Calculated properties

## CdZnSi2O6 (R3), +2% uniaxial strain along [1-100]
PBE results
remark: doubtful
directionally averaged hole effective mass (harmonic mean): 2.241 m0

## orthorhombic Ta2Nb2VC5 (Imm2)
BLYP results
DOS within ~0.2 eV of EF: 0.419 states/eV per atom

## MgZnO2 (P4/mmm), -4.5% uniaxial strain along [100], other dimensions held
PBE results
calculated E_gap: 1.69 eV
expt.: Mg0.5Zn0.5O (alloy): band gap 4.5 eV (film, metastable solid solution)

## ordered GaTe0.25Se0.25S0.5, freestanding sheet
r2SCAN+D4 results
calculated E_gap: 1.97 eV

## hexagonal NaLaPt10 (P6/mmm)
PBE results
remark: doubtful: it includes the strain energy of another functional's geometry
enthalpy of formation: -0.43 eV atom⁻¹

## monoclinic SiSBr2 (C2/m)
r²SCAN results
remark: doubtful: it includes the strain energy of another functional's geometry
enthalpy of formation: -0.16 eV atom⁻¹

## trigonal Na2Mn2Sb2O7 (P-3m1)
PBE+U results
magnetic moment: 0.61 μ_B/atom

## LaRh3Ga2 (P6/mmm), +1% biaxial strain in the (0001) plane
PBE results
remark: doubtful: the k-mesh, or the interpolation on it, may be too coarse
DOS within ~0.2 eV of EF: 0.555 states/eV per atom

## 33R-SiC, -1.6% uniaxial strain along [0001]
r²SCAN results
volume: 10.2 A^3/atom
expt.: unstrained SiC (P3m1): volume 10.35 Å³/atom (diffraction)

## monoclinic GaAlO3 (Cm), -3% biaxial strain in the (001) plane, other dimensions held
PBE results
electron band mass: 0.33 m0

## tetragonal Sr2ZrNbO6 (P4/m)
MACE-MPA-0 (machine-learned potential) results
C44: 65.66 GPa
Poisson's ratio (Voigt–Reuss–Hill average): 0.280
polycrystalline P-wave velocity: 6.752 km s⁻¹
polycrystalline transverse sound velocity: 3.730 km s⁻¹
θD from elastic constants: 514.0 K

## Ti2N2O (Cmc21)
HSE06 results
calculated smallest direct gap: 3.376 eV